DFT results

r2SCAN+rVV10 gives SrO(100) (Fm-3m) covered by PrH2(110) (Fm-3m) a shortest distance across of 2.46 Å and an interface dipole of 1.06 eV. r2SCAN+rVV10 gives CaO2(001) (I4/mmm) covered by KF(100) (Fm-3m) a work of separation of 0.376 J/m², a shortest distance across of 2.28 Å and an interface dipole of -0.486 eV. PBEsol predicts that Nd2PtSi3 (Fmmm) has a density of 7.71 g/cm³, an energy above competing phases of -55 meV/atom and a states at Fermi level of 0.49 per eV per atom. r²SCAN gives Zn3Mn2O5 (Cmc21) a density of 5.22 g/cm³, an energy above competing phases of 17 meV/atom and a cohesive energy of 4.24 eV/atom. r2SCAN+rVV10 gives AlSb(111)A (F-43m) covered by Pt2B(0001) (P63/mmc), fit 2 (remark: this method failed a lab check: work of separation) a work of separation of 2.06 J/m². HSE06+SOC predicts that the InAsSb (6.25% Sb)/InAlAs (56.25% In) heterojunction on GaSb(001) has an electron barrier from the first layer into the second of 0.536 eV, a hole barrier from the first layer into the second of 0.143 eV, a calculated first layer's gap of 0.208 eV and a calculated second layer's gap of 0.887 eV. r2SCAN+U gives KNaFeAlO4 (P41) a density of 3.01 g/cm³ and an energy above competing phases of 49 meV/atom. r2SCAN+rVV10 gives CaF2(111) (Fm-3m) covered by Sc2C(0001) (P-3m1) (remark: this method failed a lab check: work of separation) a work of separation of 0.824 J/m². r2SCAN+rVV10 predicts that Pnma SrSnO3(101) on Pna21 BiInO3(110), fit 3 has a work of separation of 1.49 J/m², a shortest distance across of 2.00 Å and an interface dipole of -0.122 eV. In experiments on CuGaO2 (delafossite, R-3m), the bulk modulus is 202 GPa (powder). r2SCAN+U gives 2H-CuGaO2 a bulk modulus of 172 GPa. r2SCAN+rVV10 with HSE06 band edges predicts that BaZrO3(100) (Pm-3m) grown on LaSeF(10-10) (P63/mmc) has a valence offset (film less substrate) of -0.803 eV and a conduction offset (film less substrate) of 1.43 eV. r²SCAN predicts that Nb7C3 (P63) has a magnetic moment of 0.00 μB/atom.